First-principles data

[r²SCAN+rVV10] Co6Ni3Cu (Amm2), neutral Co vacancy (next to 7 Co, 1 Cu and 4 Ni), 30-atom cell: density of states within about 0.4 eV of the Fermi level = 0.767 states/eV per atom, spin polarisation near the Fermi level = -63.98 %, net spin moment of the cell = 38.34 μB, largest spin moment on one atom = 2.027 μB
[PBEsol] SrO (P6₃/mmc, no. 194), (10-11) surface, 9.0 Å thick film: ionization potential = 4.47 eV
[PET-OMAD-S (machine-learned potential)] Al8C3N4 (R-3m), Mg substituting for Al (next to 3 C), 1 in 24: substitution energy = 2.91 eV
[rVV10] W₂TiMoSe₈ (Pmm2, no. 25), Br at the Se position (next to 1 Mo and 2 W), sublattice concentration 1/16: substitution energy = 0.43 eV
[PBEsol] CrRh₂ (Cmcm, no. 63), (010) surface, 6.8 Å thick film: surface energy = 3.13 J/m2
[HSE03+SOC] Mg₃Au₂In (P4/mmm, no. 123), (101) surface, 6.3 Å thick film (remark: doubtful: it includes the strain energy of another functional's geometry): surface energy = 0.91 J/m2
[r2SCAN] Ga₃AlP₃As (Pm, no. 6): lattice constant a = 6.402 Å, lattice constant b = 3.884 Å, lattice constant c = 6.730 Å
[vdW-DF-cx] hcp Ag (P6₃/mmc, no. 194): density of states within about 0.4 eV of the Fermi level = 0.281 states/eV per atom
[PBEsol] MgSn₂O₅ (Cmc2₁, no. 36), neutral O vacancy (site 4 of 5), pure-element reservoirs, 32-atom supercell: formation energy = 3.80 eV
[PBEsol] Ba₃SrNi₂O₈ (Amm2, no. 38): density = 6.427 g/cm³, mean distance to the nearest neighbour = 2.116 Å, lattice constant a = 5.509 Å, lattice constant b = 5.506 Å, lattice constant c = 12.69 Å, mean distance from Ba to its 9 nearest neighbours = 2.708 Å
[r2SCAN] Sn₄BiTe₅ (R-3m, no. 166), neutral Bi on the Te site (site 3 of 3), 30-atom supercell: mean outward shift of the defect site's first shell of neighbours = -0.022 Å, largest shift of a host atom = 0.108 Å
[HSE06] CrWN₂ (R3m, no. 160), (11-20) surface, 4.3 Å thick film (remark: not the ground state): magnetic moment = 0.96 μB/atom
[r2SCAN] NbVN₂ (P-6m2, no. 187): lattice constant a = 2.879 Å, lattice constant c = 16.08 Å
[r2SCAN] AlB2-type TaB₂, (10-11) surface, 12.4 Å thick film: mean distance to the nearest neighbour = 1.963 Å, distance between the film's outermost nuclei = 11.05 Å, shortest distance between two atoms = 1.691 Å
[HSE06] Mn2V2O7 (P-1), neutral O vacancy (4-fold site), 66-atom cell (remark: doubtful): calculated widest gap near the Fermi level = 0.724 eV [observed: undoped Mn2V2O7 (beta, monoclinic thortveitite-like, C2/m): band gap = 1.75 eV (powder, UV-vis diffuse reflectance)]
[r2SCAN] Zr₂TiCu, (110) film, roughly 11 angstroms thick: density of states within about 0.2 eV of the Fermi level = 1.184 states/eV per atom
[r²SCAN+rVV10] Sb₆S₄Se₂Te₃ (Cm, no. 8): electron effective mass = 0.23 m_e
[PET-OMAD-S+D3(BJ) (machine-learned potential)] Mo₃S₂Se₃Te (Cm, no. 8): lowest optical phonon at the zone centre (negative if imaginary) = 107.6 cm⁻¹
[HSE06] infinite-layer SrCuO₂ (P4/mmm, no. 123), Mo at the Sr position, sublattice concentration 1/8 (remark: doubtful): net spin moment of the cell = 2.043 μB
[r2SCAN] YNi₃Zn₂ (Cmmm, no. 65): lattice constant a = 5.042 Å, lattice constant b = 8.488 Å, lattice constant c = 4.020 Å
[PBEsol+D3] GaS2 (P-1), sheet, 3 layers: electron effective mass = 0.35 m_e
[PBEsol] Rb₂VCl₃F (Immm, no. 71), (100) surface, 6.3 Å thick film (remark: not the ground state): surface energy = 0.32 J/m2
[PBEsol] HfZr₂TiO₈ (C2/m, no. 12), neutral Zr vacancy, 36-atom supercell: net spin moment of the cell = 2.075 μB, largest spin moment on one atom = 0.884 μB
[PBEsol] Ta2IrAl3 (P63/mmc): volume = 15.1 Å³/atom